Within r2SCAN+rVV10, BaGe2F (space group P4/nmm) is found to have a density of 5.67 g/cm³, an energy above competing phases of 49 meV/atom, a cohesive energy of 4.58 eV/atom and a states at Fermi level of 0.15 per eV per atom. Within r²SCAN, Zn8BN (space group P3m1, trigonal) is found to have a least plasma energy over polarisations of 0.78 eV, a share of sunlight that a flat surface absorbs of 29 %, a plasmonic quality −ε1/ε2 at 532 nm of 0.06, a reflectance at 532 nm of 68 %, a transmittance of daylight through a film 10 nm thick of 9 % and a contrast of the reflectance between polarisations at 532 nm of 5 points. Tl3Cu7BaP16 (space group P-43n, cubic) (temperature: 300, mass of: Tl, mass: 70.0) was studied in Boltzmann equation in r2SCAN, with Tl's mass set to 70, where its share of the lattice thermal conductivity that is tunnelling between modes at 300 K by the Boltzmann equation in r2SCAN, with one element's mass changed equals 8 %, its share of the heat-carrying phonons' scattering that is by four-phonon collisions at 300 K by the Boltzmann equation in r2SCAN, with one element's mass changed equals 14 % and its free path beyond which half of the heat is carried at 300 K by the Boltzmann equation in r2SCAN, with one element's mass changed equals 68.9 nm. PbMgLi2 (space group Fm-3m, cubic) was studied in r²SCAN, where its phonon-limited resistivity at 300 K along the best direction in r2SCAN equals 19.42 μΩ cm, its ratio of the highest to the lowest resistivity by direction in r2SCAN equals 1, its phonon-limited resistivity at 77 K by Ziman's formula in r2SCAN equals 3.81 μΩ cm, its rise of the phonon-limited resistivity with temperature at 300 K in r2SCAN equals 0.36 % per K, its Drude lifetime of the electrons at 300 K in r2SCAN equals 10.3 fs and its plasma energy in r2SCAN equals 4.95 eV. Within r2SCAN, of the electrons alone, at long wavelengths, NaKB2O4 (space group R32, rhombohedral) is found to have a refractive index of 1.530 and a birefringence of 0.105. Within r²SCAN, Mg3Li6N4 (space group P3m1, trigonal) is found to have a quadrupole resonance frequency of ⁷Li of 0.383 MHz and a quadrupole coupling of ⁷Li of 0.766 MHz. Within r2SCAN+rVV10, SrTa2Cl12 (space group Pa-3) is found to have a magnetic moment of 0.0 μB per atom. Within r²SCAN, ZnCu2Zr (space group Fm-3m, cubic) is found to have a volume of 15 Å³ per atom. Experimentally, it has a volume of 14.75 Å³/atom (diffraction).